Benchmark for C7H7IO2 (P21)

Volume. Calculations give 10.73 Å³/atom with r2SCAN+rVV10. Measurements give 11.29 Å³/atom (100 K, diffraction).